First-principles data

Compound  Symmetry  System  Theory  Remark  Result  measured
La3AgO6  P2/m, No. 10  on the lattice of La3CuO6  evGW0@r2SCAN  -  computed lowest direct bandgap 3.170 eV  -
scandium(III) oxide  P6_3mc, No. 186  at 12 GPa  HSE  -  computed lowest direct bandgap 3.296 eV; median optical transition energy 8.819 eV  Sc2O3 (bixbyite, Ia-3) at ambient pressure: band gap = 6.3 eV
Cs3AlF6  I4/m  -  GW (G₀W₀@HSE06)  -  computed lowest direct bandgap 10.48 eV  -
RuFeP4  P2/m, No. 10  +2% biaxial strain in the (001) plane, other dimensions held  WC  -  computed lowest direct bandgap 0.449 eV  -
C2N2S3  Pnma  at 2 GPa  evGW0@r2SCAN  -  computed lowest direct bandgap 5.168 eV  -
zinc peroxide  Pa-3, No. 205  +1.5% uniaxial strain along [111]  RS-DDH  -  computed lowest direct bandgap 5.222 eV  -
AlB4N5  I-4, No. 82  +3% uniaxial strain along [001]  HSE  -  computed lowest direct bandgap 5.777 eV; hole effective mass (harmonic mean over directions) 0.566 mₑ; E(ε) − E(0) 10.21 meV atom⁻¹; stress along the uniaxial loading direction (positive for tension) 16.92 GPa  -
K3InH2F4  C2/m, No. 12  -  TM  -  computed lowest direct bandgap 5.133 eV  -
3C-aluminum nitride  -  +4.5% shear strain between [110] and [001]  WC  -  computed lowest direct bandgap 3.922 eV  AlN (F-43m): smallest direct gap = 5.93 eV (film, spectroscopic ellipsometry)
stannite Cu2ZnSiS4  I-42m  +1.6% biaxial strain in the (110) plane  HSE  doubtful: the cell isn't fully relaxed  computed lowest direct bandgap 2.436 eV; E(ε) − E(0) 4.517 meV atom⁻¹; direction-averaged in-plane stress σip (positive for tension) 3.852 GPa  unstrained Cu2ZnSiS4 (wurtz-stannite, Pmn21): smallest direct gap = 3.39 eV (single crystal, E perpendicular to c, extrapolated to 0 K, piezoreflectance)
C4H9NO2Se  P-1, No. 2  +0.5% uniaxial strain along [010]  DD-r2SCANH  -  computed lowest direct bandgap 6.950 eV  -
Al2W2O7  C2/m  at 5 GPa  HSE  doubtful: it relaxed to a cell whose proportions differ from the given one's by over 8%  computed lowest direct bandgap 0.518 eV  -
C10H12N2O8S2  P-1  -  GLLB-SC  -  computed lowest direct bandgap 6.101 eV  -
SnSb2Te4  R-3m, No. 166  +0.75% uniaxial strain along [1-100]  r2SCAN+rVV10  -  computed lowest direct bandgap 0.346 eV  -
C16H4F6P2Se2  P-1, No. 2  -  HSE06+D3  -  computed lowest direct bandgap 2.282 eV; hole effective mass (harmonic mean over directions) 2.409 mₑ  -
CsKO8BrCl  R3m, No. 160  -  GW (G₀W₀@PBEsol)  -  computed lowest direct bandgap 7.771 eV; median optical transition energy 16.27 eV  -
MgHfO3  R-3  -  HSE  -  computed lowest direct bandgap 6.812 eV  -
KBaP  F-43m  -1.2% biaxial strain in the (110) plane  GGA-PBEsol  -  computed lowest direct bandgap 1.243 eV  -
MgAgScSe3  Cm, No. 8  -  HSE  -  computed lowest direct bandgap 2.798 eV  -
tetragonal rutile stannic oxide  -  -  HSE12s  -  computed lowest direct bandgap 3.349 eV  band gap = 3.6 eV (300 K, optical)
CuAl3In2Se8  P-4, No. 81  -  GW (G₀W₀@HSE06)  -  computed lowest direct bandgap 1.933 eV; median optical transition energy 6.577 eV  -
PbH4  C2/c, No. 15  -  DD-r2SCANH  -  computed lowest direct bandgap 6.808 eV  -
In2Ti2O7  C2/m, No. 12  -  HSE  -  computed lowest direct bandgap 4.884 eV  -
CaLiBi  P4/nmm  -  HSE03  -  computed lowest direct bandgap 1.250 eV  -